Relaxed structures from a DFT study of As on W's site in WS2 (P63/mmc)

They can include metastable forms and reference structures, such as a clean host or a free molecule. Learned potentials proposed many of the starting structures, and made any amorphous part.

A periodic cell (AsS36W17, charge -3), relaxed in r2SCAN+rVV10 with forces of up to 0.12 eV/Å left:
54
Lattice="9.5115 0 0 4.7557 8.2372 0 0 0 12.4942" pbc="T T T"
S 1.681 0.834 1.51
S 4.765 0.905 1.523
S 7.852 0.874 1.533
S 9.489 3.792 1.514
S 11.091 6.43 1.535
S 3.148 3.652 1.57
S 6.341 3.658 1.579
S 4.753 6.407 1.585
S 7.941 6.423 1.554
W 3.223 1.795 3.121
W 6.281 1.812 3.118
As 9.756 1.976 3.119
W 4.736 4.562 3.122
W 7.909 4.63 3.119
W 11.086 4.634 3.121
W 6.375 7.279 3.124
W 9.516 7.33 3.122
W 12.64 7.283 3.125
S 1.684 0.835 4.731
S 4.769 0.904 4.718
S 7.853 0.87 4.711
S 3.148 3.651 4.672
S 6.344 3.659 4.659
S 9.487 3.791 4.731
S 4.75 6.405 4.664
S 7.943 6.42 4.689
S 11.09 6.425 4.71
S 3.168 1.826 7.804
S 6.339 1.82 7.796
S 9.506 1.83 7.801
S 4.753 4.576 7.799
S 7.919 4.57 7.807
S 11.091 4.575 7.804
S 6.329 7.318 7.807
S 9.505 7.319 7.801
S 12.674 7.327 7.795
W 1.584 0.919 9.364
W 4.761 0.913 9.367
W 7.928 0.918 9.366
W 3.175 3.664 9.366
W 6.336 3.651 9.364
W 9.512 3.661 9.368
W 4.746 6.408 9.368
W 7.926 6.41 9.366
W 11.097 6.415 9.365
S 3.167 1.826 10.929
S 6.34 1.819 10.937
S 9.508 1.827 10.931
S 4.754 4.572 10.933
S 7.916 4.569 10.923
S 11.092 4.576 10.926
S 6.33 7.32 10.926
S 9.506 7.318 10.93
S 12.674 7.325 10.934

A periodic cell (AsS76W37, charge -1), relaxed in r2SCAN+rVV10:
114
Lattice="-11.0967 -8.2372 0 -12.6819 5.4914 0 -6.341 0 -12.4942" pbc="T T T"
S -15.733 -7.435 -10.923
S -23.737 -4.595 -10.923
S -20.575 -4.598 -10.902
S -14.261 -4.593 -10.921
S -17.463 -4.445 -10.919
S -25.308 -1.857 -10.932
S -12.686 -1.856 -10.926
S -9.545 -1.865 -10.931
S -22.166 -1.838 -10.922
S -19.023 -1.758 -10.933
S -15.836 -1.8 -10.93
S -23.779 0.894 -10.923
S -20.608 0.936 -10.924
S -17.425 0.931 -10.923
S -14.248 0.895 -10.93
S -11.125 0.881 -10.931
S -7.968 0.873 -10.871
S -15.775 3.609 -10.936
S -19.012 3.675 -10.902
W -14.182 -6.435 -9.36
As -17.059 -6.211 -9.361
W -25.314 -3.685 -9.361
W -22.158 -3.676 -9.361
W -12.678 -3.681 -9.36
W -19.036 -3.56 -9.36
W -15.82 -3.603 -9.36
W -7.979 -0.952 -9.362
W -23.751 -0.935 -9.361
W -20.601 -0.882 -9.361
W -17.423 -0.888 -9.361
W -14.254 -0.918 -9.361
W -11.114 -0.943 -9.361
W -22.208 1.817 -9.361
W -19.015 1.846 -9.361
W -15.814 1.808 -9.361
W -12.678 1.806 -9.361
W -9.55 1.777 -9.362
W -17.342 4.488 -9.361
S -7.965 0.875 -7.855
S -15.731 -7.437 -7.796
S -20.576 -4.598 -7.82
S -14.26 -4.593 -7.799
S -11.096 -4.598 -7.798
S -17.463 -4.443 -7.8
S -25.306 -1.858 -7.789
S -12.685 -1.856 -7.795
S -9.544 -1.865 -7.791
S -22.165 -1.837 -7.8
S -19.023 -1.757 -7.789
S -15.836 -1.799 -7.791
S -20.607 0.936 -7.798
S -17.425 0.931 -7.799
S -14.247 0.896 -7.792
S -11.125 0.881 -7.791
S -15.774 3.609 -7.786
S -12.64 3.642 -7.8
S -19.012 3.675 -7.821
S -17.436 -6.406 -4.684
S -14.265 -6.407 -4.679
S -11.096 -6.406 -4.676
S -22.193 -3.66 -4.679
S -19.022 -3.659 -4.683
S -15.851 -3.661 -4.68
S -12.681 -3.661 -4.677
S -9.512 -3.661 -4.679
S -20.609 -0.914 -4.679
S -17.437 -0.915 -4.681
S -14.266 -0.915 -4.679
S -11.097 -0.915 -4.681
S -7.926 -0.914 -4.686
S -4.754 -0.915 -4.682
S -19.023 1.831 -4.681
S -15.851 1.831 -4.679
S -12.682 1.833 -4.679
S -9.511 1.83 -4.686
S -14.267 4.578 -4.678
W -12.682 -7.322 -3.115
W -20.607 -4.576 -3.121
W -17.437 -4.576 -3.121
W -14.267 -4.577 -3.117
W -11.096 -4.576 -3.115
W -7.926 -4.576 -3.118
W -22.193 -1.83 -3.116
W -19.023 -1.83 -3.119
W -15.852 -1.83 -3.119
W -12.681 -1.83 -3.118
W -9.51 -1.829 -3.12
W -6.341 -1.829 -3.121
W -17.437 0.916 -3.12
W -14.267 0.916 -3.118
W -11.096 0.917 -3.12
W -7.926 0.916 -3.124
W -4.755 0.916 -3.12
W -15.851 3.662 -3.117
W -12.682 3.662 -3.117
S -14.267 -6.407 -1.554
S -11.096 -6.406 -1.553
S -22.191 -3.662 -1.556
S -19.022 -3.661 -1.56
S -15.852 -3.661 -1.557
S -12.682 -3.659 -1.555
S -9.51 -3.659 -1.556
S -6.34 -3.659 -1.558
S -20.607 -0.915 -1.556
S -17.437 -0.915 -1.558
S -14.267 -0.915 -1.557
S -11.095 -0.914 -1.558
S -7.925 -0.913 -1.561
S -4.756 -0.914 -1.559
S -15.852 1.831 -1.557
S -12.681 1.832 -1.557
S -9.509 1.831 -1.561
S -6.341 1.831 -1.561
S -14.267 4.577 -1.553

A periodic cell (AsS76W37, atomic moments summing to 0.9 μB), relaxed in r2SCAN+rVV10:
114
Lattice="-11.0967 -8.2372 0 -12.6819 5.4914 0 -6.341 0 -12.4942" pbc="T T T"
S -15.739 -7.399 -10.932
S -23.73 -4.556 -10.934
S -20.559 -4.567 -10.904
S -14.249 -4.554 -10.937
S -17.464 -4.409 -10.931
S -25.309 -1.82 -10.939
S -22.161 -1.804 -10.933
S -15.832 -1.77 -10.937
S -12.683 -1.822 -10.937
S -9.551 -1.84 -10.945
S -19.017 -1.714 -10.948
S -23.774 0.925 -10.934
S -14.245 0.93 -10.938
S -11.132 0.911 -10.948
S -7.995 0.89 -10.904
S -20.6 0.972 -10.935
S -17.422 0.967 -10.937
S -15.764 3.64 -10.95
S -19.007 3.723 -10.903
W -14.186 -6.384 -9.37
As -17.071 -6.178 -9.368
W -25.31 -3.653 -9.37
W -22.152 -3.638 -9.371
W -15.806 -3.581 -9.37
W -12.672 -3.646 -9.37
W -19.012 -3.504 -9.369
W -23.746 -0.901 -9.37
W -14.25 -0.885 -9.37
W -11.112 -0.909 -9.371
W -8.004 -0.919 -9.374
W -20.598 -0.848 -9.371
W -17.42 -0.849 -9.37
W -22.202 1.845 -9.371
W -15.816 1.841 -9.371
W -12.673 1.846 -9.371
W -9.567 1.792 -9.373
W -19.008 1.879 -9.371
W -17.309 4.536 -9.371
S -7.985 0.896 -7.851
S -15.737 -7.401 -7.805
S -20.56 -4.569 -7.838
S -14.249 -4.554 -7.803
S -11.091 -4.566 -7.807
S -17.463 -4.407 -7.805
S -25.308 -1.82 -7.802
S -22.161 -1.803 -7.807
S -15.831 -1.77 -7.803
S -12.682 -1.821 -7.804
S -9.548 -1.837 -7.798
S -19.017 -1.714 -7.792
S -14.245 0.93 -7.803
S -11.129 0.912 -7.796
S -20.599 0.972 -7.807
S -17.422 0.968 -7.805
S -15.763 3.64 -7.791
S -19.008 3.724 -7.841
S -12.633 3.68 -7.808
S -17.437 -6.406 -4.688
S -14.265 -6.407 -4.683
S -11.097 -6.406 -4.681
S -22.193 -3.66 -4.684
S -19.022 -3.659 -4.687
S -15.85 -3.661 -4.685
S -12.681 -3.661 -4.682
S -9.512 -3.662 -4.683
S -20.609 -0.914 -4.683
S -17.437 -0.915 -4.685
S -14.266 -0.915 -4.683
S -11.097 -0.915 -4.684
S -7.927 -0.915 -4.689
S -4.753 -0.915 -4.686
S -19.023 1.831 -4.686
S -15.851 1.831 -4.684
S -12.682 1.832 -4.683
S -9.511 1.83 -4.689
S -14.266 4.578 -4.682
W -12.682 -7.322 -3.119
W -20.607 -4.576 -3.126
W -17.437 -4.576 -3.126
W -14.267 -4.577 -3.122
W -11.096 -4.576 -3.12
W -7.926 -4.576 -3.123
W -22.193 -1.83 -3.121
W -19.023 -1.83 -3.124
W -15.852 -1.831 -3.124
W -12.682 -1.83 -3.122
W -9.511 -1.83 -3.124
W -6.341 -1.83 -3.127
W -17.437 0.916 -3.125
W -14.267 0.916 -3.122
W -11.096 0.917 -3.124
W -7.926 0.915 -3.129
W -4.755 0.916 -3.125
W -15.851 3.661 -3.123
W -12.681 3.662 -3.122
S -14.268 -6.407 -1.56
S -11.096 -6.407 -1.558
S -22.19 -3.662 -1.561
S -19.022 -3.661 -1.565
S -15.852 -3.661 -1.562
S -12.682 -3.659 -1.56
S -9.51 -3.66 -1.561
S -6.34 -3.659 -1.564
S -20.607 -0.915 -1.561
S -17.437 -0.915 -1.563
S -14.268 -0.915 -1.562
S -11.095 -0.914 -1.563
S -7.925 -0.913 -1.566
S -4.756 -0.915 -1.565
S -15.852 1.831 -1.563
S -12.681 1.832 -1.562
S -9.509 1.831 -1.566
S -6.341 1.831 -1.566
S -14.267 4.576 -1.558

A periodic cell (AsS36W17, charge +1), relaxed in HSE06:
54
Lattice="9.5115 0 0 4.7557 8.2372 0 0 0 12.4942" pbc="T T T"
S 4.735 0.907 1.544
S 7.97 6.436 1.534
S 11.064 6.387 1.54
S 1.654 0.814 1.568
S 7.849 0.862 1.602
S 6.365 3.643 1.601
S 3.185 3.669 1.57
S 9.45 3.773 1.573
S 4.754 6.437 1.593
W 3.2 1.841 3.124
W 6.257 1.774 3.136
As 9.832 2.016 3.129
W 4.771 4.584 3.122
W 11.119 4.593 3.123
W 7.92 4.677 3.125
W 6.425 7.267 3.122
W 9.511 7.324 3.122
W 12.584 7.279 3.106
S 7.845 0.874 4.638
S 4.747 6.441 4.641
S 1.655 0.807 4.68
S 4.726 0.902 4.705
S 6.365 3.648 4.653
S 3.183 3.673 4.676
S 9.457 3.777 4.68
S 7.971 6.436 4.712
S 11.075 6.397 4.698
S 3.166 1.826 7.819
S 6.335 1.824 7.817
S 9.504 1.826 7.816
S 4.752 4.572 7.818
S 7.921 4.572 7.817
S 11.09 4.57 7.816
S 6.335 7.318 7.818
S 9.505 7.32 7.82
S 12.677 7.321 7.816
W 1.583 0.917 9.364
W 4.755 0.918 9.366
W 7.925 0.916 9.364
W 3.169 3.662 9.364
W 6.341 3.661 9.364
W 9.51 3.661 9.364
W 4.754 6.409 9.365
W 7.924 6.407 9.364
W 11.097 6.408 9.363
S 3.162 1.828 10.913
S 6.337 1.827 10.913
S 9.504 1.827 10.912
S 4.75 4.575 10.911
S 7.92 4.573 10.911
S 11.091 4.574 10.91
S 6.335 7.32 10.911
S 9.506 7.318 10.909
S 12.674 7.32 10.912

A periodic cell (AsS36W17, net moment 1 μB), relaxed in HSE06:
54
Lattice="9.5115 0 0 4.7557 8.2372 0 0 0 12.4942" pbc="T T T"
S 4.744 0.908 1.54
S 7.968 6.435 1.544
S 11.08 6.404 1.544
S 1.661 0.817 1.567
S 7.873 0.885 1.613
S 3.173 3.666 1.569
S 6.361 3.657 1.597
S 9.462 3.781 1.569
S 4.758 6.427 1.597
W 3.21 1.831 3.12
W 6.276 1.784 3.12
As 9.845 2.024 3.124
W 4.758 4.575 3.12
W 11.114 4.609 3.121
W 7.923 4.667 3.121
W 6.414 7.275 3.12
W 9.516 7.328 3.12
W 12.608 7.291 3.119
S 7.874 0.885 4.625
S 6.361 3.656 4.644
S 4.758 6.427 4.643
S 1.664 0.815 4.676
S 4.744 0.907 4.7
S 3.174 3.666 4.673
S 9.462 3.782 4.676
S 7.968 6.435 4.697
S 11.082 6.405 4.696
S 3.17 1.831 7.82
S 6.341 1.829 7.818
S 9.51 1.83 7.818
S 4.756 4.577 7.819
S 7.926 4.576 7.819
S 11.096 4.575 7.819
S 6.34 7.322 7.82
S 9.512 7.323 7.82
S 12.681 7.324 7.818
W 1.589 0.92 9.367
W 4.761 0.921 9.368
W 7.93 0.92 9.367
W 3.175 3.666 9.367
W 6.345 3.664 9.367
W 9.516 3.665 9.367
W 4.759 6.412 9.367
W 7.93 6.411 9.367
W 11.102 6.412 9.367
S 3.169 1.831 10.915
S 6.342 1.83 10.917
S 9.51 1.831 10.916
S 4.756 4.577 10.915
S 7.926 4.576 10.914
S 11.096 4.577 10.914
S 6.34 7.323 10.915
S 9.512 7.322 10.914
S 12.681 7.324 10.917

A periodic cell (AsS36W17, charge -2, net moment 1 μB), relaxed in HSE06 with forces of up to 0.14 eV/Å left:
54
Lattice="9.5115 0 0 4.7557 8.2372 0 0 0 12.4942" pbc="T T T"
S 1.676 0.83 1.538
S 4.761 0.911 1.54
S 9.482 3.79 1.539
S 11.092 6.419 1.55
S 7.879 0.888 1.59
S 3.156 3.657 1.575
S 6.346 3.663 1.591
S 4.757 6.409 1.591
S 7.951 6.427 1.562
W 3.216 1.809 3.12
W 6.292 1.811 3.119
As 9.8 2.001 3.12
W 4.743 4.567 3.12
W 7.911 4.638 3.12
W 11.095 4.624 3.12
W 6.383 7.277 3.12
W 9.519 7.332 3.12
W 12.644 7.293 3.121
S 7.879 0.886 4.65
S 6.346 3.663 4.649
S 1.678 0.829 4.701
S 4.761 0.91 4.7
S 3.156 3.656 4.665
S 9.482 3.788 4.703
S 4.757 6.409 4.65
S 7.952 6.426 4.678
S 11.092 6.419 4.691
S 3.171 1.831 7.818
S 6.343 1.83 7.815
S 9.511 1.832 7.816
S 4.756 4.578 7.817
S 7.926 4.577 7.818
S 11.097 4.577 7.817
S 6.34 7.322 7.818
S 9.513 7.325 7.818
S 12.682 7.326 7.815
W 1.589 0.92 9.367
W 4.761 0.922 9.368
W 7.931 0.92 9.367
W 3.175 3.666 9.367
W 6.346 3.664 9.367
W 9.516 3.665 9.367
W 4.759 6.412 9.367
W 7.93 6.412 9.367
W 11.103 6.412 9.366
S 3.17 1.831 10.917
S 6.344 1.829 10.919
S 9.512 1.831 10.919
S 4.757 4.576 10.918
S 7.925 4.576 10.916
S 11.098 4.577 10.916
S 6.341 7.323 10.917
S 9.514 7.322 10.916
S 12.682 7.325 10.919

A periodic cell (AsS36W17, charge -3), relaxed in HSE06:
54
Lattice="9.5115 0 0 4.7557 8.2372 0 0 0 12.4942" pbc="T T T"
S 7.861 0.855 1.536
S 1.674 0.862 1.564
S 4.785 0.9 1.55
S 3.177 3.647 1.598
S 6.366 3.66 1.599
S 9.532 3.747 1.561
S 4.784 6.395 1.603
S 7.956 6.409 1.598
S 11.114 6.418 1.559
W 3.246 1.801 3.138
W 6.298 1.816 3.137
As 9.487 1.834 3.121
W 4.765 4.558 3.138
W 7.941 4.597 3.137
W 11.125 4.625 3.138
W 6.38 7.291 3.139
W 9.542 7.324 3.138
W 12.67 7.262 3.14
S 1.679 0.861 4.711
S 4.788 0.899 4.724
S 7.858 0.852 4.74
S 3.177 3.646 4.677
S 6.368 3.66 4.673
S 9.532 3.745 4.713
S 4.784 6.394 4.676
S 7.957 6.408 4.676
S 11.113 6.415 4.717
S 3.171 1.83 7.815
S 6.343 1.829 7.813
S 9.512 1.833 7.814
S 4.757 4.579 7.813
S 7.927 4.576 7.817
S 11.096 4.576 7.815
S 6.338 7.322 7.816
S 9.512 7.324 7.816
S 12.684 7.326 7.813
W 1.589 0.92 9.366
W 4.762 0.921 9.368
W 7.932 0.92 9.367
W 3.176 3.665 9.367
W 6.344 3.662 9.365
W 9.516 3.665 9.369
W 4.758 6.41 9.37
W 7.929 6.411 9.367
W 11.104 6.411 9.365
S 3.17 1.829 10.92
S 6.345 1.828 10.921
S 9.513 1.83 10.921
S 4.759 4.575 10.921
S 7.923 4.575 10.918
S 11.098 4.577 10.918
S 6.34 7.324 10.919
S 9.514 7.321 10.917
S 12.683 7.324 10.92

A periodic cell (AsS36W17, charge -1, net moment 2 μB), relaxed in HSE06 with forces of up to 0.16 eV/Å left:
54
Lattice="9.5115 0 0 4.7557 8.2372 0 0 0 12.4942" pbc="T T T"
S 1.669 0.822 1.537
S 4.747 0.903 1.542
S 9.471 3.784 1.541
S 11.078 6.409 1.546
S 7.852 0.871 1.576
S 3.166 3.662 1.574
S 6.352 3.652 1.594
S 4.751 6.421 1.596
S 7.954 6.427 1.553
W 3.208 1.824 3.122
W 6.272 1.796 3.123
As 9.789 1.992 3.116
W 4.752 4.572 3.123
W 7.917 4.647 3.122
W 11.106 4.61 3.122
W 6.396 7.279 3.123
W 9.513 7.326 3.122
W 12.616 7.282 3.123
S 4.751 6.421 4.65
S 1.669 0.822 4.704
S 4.745 0.902 4.703
S 7.851 0.871 4.67
S 3.166 3.661 4.67
S 6.352 3.653 4.651
S 9.471 3.78 4.702
S 7.954 6.426 4.692
S 11.078 6.408 4.699
S 3.166 1.827 7.817
S 6.337 1.825 7.814
S 9.506 1.827 7.815
S 4.751 4.574 7.816
S 7.921 4.573 7.817
S 11.091 4.573 7.816
S 6.334 7.319 7.817
S 9.506 7.32 7.817
S 12.677 7.322 7.813
W 1.584 0.917 9.365
W 4.756 0.918 9.366
W 7.925 0.916 9.365
W 3.17 3.662 9.365
W 6.34 3.66 9.365
W 9.511 3.662 9.366
W 4.753 6.409 9.366
W 7.925 6.408 9.365
W 11.098 6.409 9.364
S 3.165 1.828 10.915
S 6.338 1.826 10.917
S 9.505 1.827 10.916
S 4.752 4.574 10.915
S 7.92 4.572 10.913
S 11.092 4.574 10.913
S 6.335 7.32 10.914
S 9.507 7.319 10.913
S 12.676 7.321 10.917

A periodic cell (AsS36W17, charge -1), relaxed in HSE06 with forces of up to 0.13 eV/Å left:
54
Lattice="9.5115 0 0 4.7557 8.2372 0 0 0 12.4942" pbc="T T T"
S 4.748 0.907 1.54
S 11.082 6.409 1.548
S 1.662 0.813 1.57
S 7.885 0.892 1.631
S 3.152 3.655 1.573
S 6.344 3.659 1.596
S 9.461 3.784 1.571
S 4.751 6.409 1.595
S 7.955 6.427 1.552
W 3.21 1.809 3.121
W 6.283 1.792 3.122
As 9.835 2.023 3.118
W 4.74 4.565 3.121
W 11.093 4.619 3.122
W 7.904 4.652 3.122
W 6.392 7.264 3.12
W 9.508 7.324 3.121
W 12.624 7.294 3.122
S 7.885 0.89 4.613
S 6.343 3.658 4.647
S 4.752 6.409 4.648
S 1.663 0.812 4.67
S 4.747 0.906 4.703
S 3.152 3.654 4.669
S 9.461 3.781 4.673
S 7.955 6.427 4.691
S 11.083 6.409 4.695
S 3.164 1.827 7.817
S 6.336 1.826 7.815
S 9.505 1.827 7.816
S 4.75 4.573 7.817
S 7.92 4.572 7.818
S 11.09 4.572 7.817
S 6.334 7.318 7.819
S 9.507 7.32 7.818
S 12.676 7.32 7.814
W 1.583 0.916 9.366
W 4.755 0.917 9.367
W 7.924 0.916 9.366
W 3.168 3.661 9.366
W 6.339 3.66 9.366
W 9.51 3.661 9.366
W 4.752 6.408 9.366
W 7.925 6.408 9.366
W 11.097 6.408 9.366
S 3.163 1.827 10.915
S 6.336 1.826 10.918
S 9.505 1.827 10.916
S 4.75 4.573 10.915
S 7.92 4.572 10.914
S 11.091 4.573 10.914
S 6.334 7.319 10.915
S 9.507 7.319 10.914
S 12.675 7.32 10.917

A periodic cell (AsS36W17, charge +1), relaxed in DD-RSH-CAM:
54
Lattice="9.5115 0 0 4.7557 8.2372 0 0 0 12.4942" pbc="T T T"
S 4.737 0.908 1.542
S 7.97 6.436 1.532
S 11.066 6.388 1.538
S 1.653 0.816 1.567
S 7.85 0.862 1.598
S 6.364 3.644 1.596
S 3.185 3.669 1.567
S 9.451 3.772 1.572
S 4.755 6.436 1.587
W 3.202 1.841 3.124
W 6.26 1.778 3.136
As 9.827 2.013 3.129
W 4.771 4.585 3.123
W 11.119 4.595 3.123
W 7.917 4.676 3.125
W 6.422 7.265 3.121
W 9.512 7.325 3.122
W 12.589 7.279 3.105
S 7.846 0.874 4.642
S 4.747 6.439 4.647
S 1.655 0.808 4.681
S 4.727 0.903 4.708
S 6.364 3.649 4.659
S 3.183 3.674 4.679
S 9.457 3.775 4.682
S 7.972 6.436 4.714
S 11.077 6.398 4.7
S 3.165 1.826 7.817
S 6.335 1.824 7.814
S 9.504 1.825 7.814
S 4.751 4.571 7.816
S 7.921 4.571 7.815
S 11.089 4.57 7.814
S 6.334 7.318 7.816
S 9.505 7.319 7.818
S 12.677 7.32 7.813
W 1.583 0.917 9.364
W 4.755 0.918 9.367
W 7.925 0.916 9.364
W 3.169 3.662 9.364
W 6.341 3.661 9.364
W 9.51 3.661 9.364
W 4.754 6.409 9.365
W 7.924 6.407 9.364
W 11.097 6.408 9.363
S 3.161 1.827 10.915
S 6.337 1.827 10.916
S 9.503 1.827 10.915
S 4.749 4.574 10.913
S 7.919 4.573 10.913
S 11.09 4.574 10.912
S 6.334 7.32 10.913
S 9.506 7.317 10.911
S 12.673 7.32 10.914

A periodic cell (AsS36W17, net moment 1 μB), relaxed in DD-RSH-CAM:
54
Lattice="9.5115 0 0 4.7557 8.2372 0 0 0 12.4942" pbc="T T T"
S 4.745 0.909 1.538
S 7.968 6.436 1.543
S 11.081 6.405 1.541
S 1.66 0.818 1.565
S 7.874 0.885 1.609
S 3.174 3.667 1.566
S 6.361 3.657 1.592
S 9.462 3.78 1.568
S 4.758 6.426 1.593
W 3.211 1.831 3.12
W 6.277 1.786 3.121
As 9.84 2.021 3.124
W 4.759 4.576 3.12
W 11.114 4.61 3.121
W 7.922 4.665 3.121
W 6.412 7.275 3.12
W 9.517 7.329 3.12
W 12.611 7.291 3.119
S 7.876 0.886 4.629
S 6.361 3.656 4.648
S 4.758 6.426 4.647
S 1.663 0.816 4.678
S 4.745 0.908 4.703
S 3.175 3.667 4.676
S 9.463 3.78 4.677
S 7.968 6.436 4.699
S 11.083 6.406 4.699
S 3.17 1.83 7.817
S 6.341 1.829 7.815
S 9.51 1.83 7.816
S 4.756 4.576 7.817
S 7.926 4.575 7.817
S 11.096 4.575 7.817
S 6.34 7.322 7.818
S 9.512 7.323 7.818
S 12.681 7.324 7.815
W 1.589 0.92 9.367
W 4.761 0.921 9.368
W 7.93 0.919 9.367
W 3.175 3.665 9.367
W 6.345 3.664 9.367
W 9.515 3.665 9.367
W 4.759 6.412 9.367
W 7.93 6.411 9.367
W 11.102 6.412 9.367
S 3.169 1.831 10.918
S 6.342 1.829 10.92
S 9.51 1.83 10.919
S 4.756 4.577 10.918
S 7.925 4.576 10.916
S 11.096 4.576 10.917
S 6.34 7.323 10.917
S 9.512 7.322 10.916
S 12.68 7.324 10.919

A periodic cell (AsS36W17, charge -2, net moment 1 μB), relaxed in DD-RSH-CAM:
54
Lattice="9.5115 0 0 4.7557 8.2372 0 0 0 12.4942" pbc="T T T"
S 1.675 0.831 1.537
S 4.761 0.911 1.536
S 9.483 3.789 1.538
S 11.092 6.421 1.546
S 7.879 0.889 1.587
S 3.156 3.657 1.573
S 6.347 3.663 1.588
S 4.757 6.41 1.589
S 7.952 6.427 1.56
W 3.217 1.809 3.12
W 6.292 1.811 3.119
As 9.796 1.998 3.12
W 4.743 4.567 3.12
W 7.912 4.638 3.12
W 11.095 4.625 3.12
W 6.384 7.278 3.12
W 9.519 7.332 3.12
W 12.643 7.293 3.121
S 1.677 0.831 4.702
S 4.762 0.91 4.703
S 7.88 0.887 4.654
S 3.156 3.657 4.667
S 6.347 3.663 4.651
S 9.482 3.786 4.704
S 4.757 6.41 4.652
S 7.953 6.426 4.68
S 11.093 6.42 4.695
S 3.171 1.831 7.815
S 6.343 1.829 7.812
S 9.511 1.831 7.813
S 4.756 4.577 7.814
S 7.926 4.576 7.815
S 11.096 4.577 7.815
S 6.339 7.322 7.816
S 9.512 7.324 7.815
S 12.682 7.325 7.812
W 1.589 0.92 9.367
W 4.761 0.921 9.368
W 7.931 0.92 9.367
W 3.175 3.666 9.367
W 6.345 3.663 9.367
W 9.516 3.665 9.368
W 4.758 6.412 9.368
W 7.93 6.412 9.367
W 11.103 6.412 9.366
S 3.17 1.831 10.92
S 6.344 1.829 10.923
S 9.511 1.831 10.921
S 4.757 4.576 10.92
S 7.925 4.576 10.918
S 11.098 4.577 10.919
S 6.34 7.323 10.919
S 9.513 7.322 10.919
S 12.682 7.325 10.922

A periodic cell (AsS36W17, charge -3), relaxed in DD-RSH-CAM:
54
Lattice="9.5115 0 0 4.7557 8.2372 0 0 0 12.4942" pbc="T T T"
S 4.786 0.9 1.546
S 7.861 0.855 1.533
S 1.673 0.863 1.562
S 3.177 3.647 1.595
S 6.367 3.66 1.597
S 9.533 3.747 1.56
S 4.784 6.396 1.602
S 7.957 6.41 1.595
S 11.114 6.42 1.556
W 3.247 1.799 3.137
W 6.298 1.815 3.135
As 9.487 1.834 3.121
W 4.764 4.557 3.137
W 7.943 4.599 3.136
W 11.123 4.627 3.137
W 6.383 7.292 3.139
W 9.542 7.324 3.136
W 12.669 7.263 3.14
S 1.679 0.861 4.711
S 4.789 0.899 4.726
S 7.858 0.853 4.742
S 3.176 3.646 4.678
S 6.369 3.66 4.673
S 9.532 3.744 4.713
S 4.784 6.395 4.676
S 7.958 6.408 4.678
S 11.114 6.416 4.719
S 3.171 1.829 7.813
S 6.343 1.828 7.81
S 9.511 1.833 7.812
S 4.757 4.579 7.81
S 7.926 4.576 7.816
S 11.096 4.576 7.813
S 6.337 7.321 7.815
S 9.512 7.324 7.814
S 12.683 7.327 7.811
W 1.589 0.92 9.366
W 4.762 0.921 9.369
W 7.931 0.92 9.368
W 3.177 3.665 9.368
W 6.343 3.661 9.366
W 9.516 3.665 9.37
W 4.757 6.41 9.371
W 7.929 6.411 9.368
W 11.104 6.411 9.366
S 3.17 1.829 10.923
S 6.345 1.827 10.925
S 9.513 1.829 10.924
S 4.759 4.574 10.925
S 7.922 4.574 10.92
S 11.098 4.577 10.921
S 6.34 7.323 10.922
S 9.514 7.321 10.921
S 12.682 7.323 10.924

A periodic cell (AsS36W17, charge -1, net moment 2 μB), relaxed in DD-RSH-CAM:
54
Lattice="9.5115 0 0 4.7557 8.2372 0 0 0 12.4942" pbc="T T T"
S 1.665 0.827 1.535
S 4.746 0.906 1.543
S 9.473 3.778 1.54
S 11.08 6.407 1.548
S 7.853 0.872 1.571
S 3.168 3.663 1.569
S 6.353 3.654 1.591
S 4.752 6.422 1.593
S 7.953 6.427 1.553
W 3.204 1.827 3.121
W 6.276 1.796 3.122
As 9.791 1.992 3.116
W 4.751 4.572 3.122
W 7.921 4.645 3.122
W 11.106 4.604 3.122
W 6.396 7.284 3.122
W 9.512 7.326 3.122
W 12.617 7.286 3.122
S 1.665 0.827 4.704
S 4.745 0.905 4.7
S 7.852 0.872 4.673
S 3.168 3.662 4.673
S 6.353 3.654 4.652
S 9.473 3.774 4.702
S 4.752 6.422 4.651
S 7.953 6.426 4.69
S 11.08 6.406 4.696
S 3.165 1.827 7.816
S 6.336 1.826 7.813
S 9.505 1.827 7.813
S 4.751 4.574 7.814
S 7.92 4.572 7.815
S 11.091 4.572 7.815
S 6.334 7.319 7.816
S 9.506 7.32 7.816
S 12.676 7.321 7.813
W 1.583 0.917 9.366
W 4.756 0.918 9.367
W 7.925 0.916 9.366
W 3.17 3.662 9.366
W 6.34 3.661 9.365
W 9.51 3.661 9.366
W 4.753 6.408 9.367
W 7.925 6.408 9.366
W 11.097 6.408 9.365
S 3.164 1.827 10.917
S 6.337 1.826 10.919
S 9.505 1.827 10.919
S 4.751 4.573 10.918
S 7.919 4.572 10.916
S 11.091 4.573 10.916
S 6.335 7.319 10.916
S 9.507 7.318 10.916
S 12.676 7.32 10.919

A periodic cell (AsS36W17, charge -1), relaxed in DD-RSH-CAM:
54
Lattice="9.5115 0 0 4.7557 8.2372 0 0 0 12.4942" pbc="T T T"
S 4.75 0.907 1.537
S 11.083 6.411 1.545
S 1.66 0.816 1.568
S 7.886 0.893 1.629
S 3.152 3.655 1.572
S 6.344 3.66 1.594
S 9.462 3.783 1.57
S 4.752 6.409 1.593
S 7.955 6.427 1.551
W 3.212 1.809 3.12
W 6.283 1.794 3.121
As 9.827 2.018 3.118
W 4.74 4.565 3.121
W 11.094 4.621 3.122
W 7.904 4.651 3.122
W 6.391 7.265 3.12
W 9.509 7.324 3.121
W 12.625 7.292 3.122
S 7.887 0.891 4.614
S 6.344 3.659 4.649
S 4.753 6.408 4.65
S 1.662 0.815 4.67
S 4.749 0.906 4.705
S 3.152 3.654 4.67
S 9.463 3.78 4.673
S 7.955 6.427 4.691
S 11.084 6.41 4.697
S 3.164 1.826 7.816
S 6.336 1.825 7.814
S 9.504 1.826 7.815
S 4.75 4.573 7.816
S 7.92 4.572 7.816
S 11.09 4.572 7.816
S 6.334 7.318 7.817
S 9.507 7.32 7.817
S 12.675 7.32 7.813
W 1.583 0.916 9.366
W 4.755 0.917 9.367
W 7.924 0.916 9.366
W 3.168 3.661 9.366
W 6.339 3.659 9.367
W 9.51 3.661 9.366
W 4.752 6.408 9.366
W 7.925 6.408 9.366
W 11.097 6.408 9.366
S 3.163 1.826 10.917
S 6.336 1.825 10.92
S 9.504 1.827 10.918
S 4.75 4.572 10.916
S 7.919 4.572 10.915
S 11.09 4.573 10.916
S 6.334 7.319 10.916
S 9.507 7.319 10.916
S 12.675 7.32 10.919
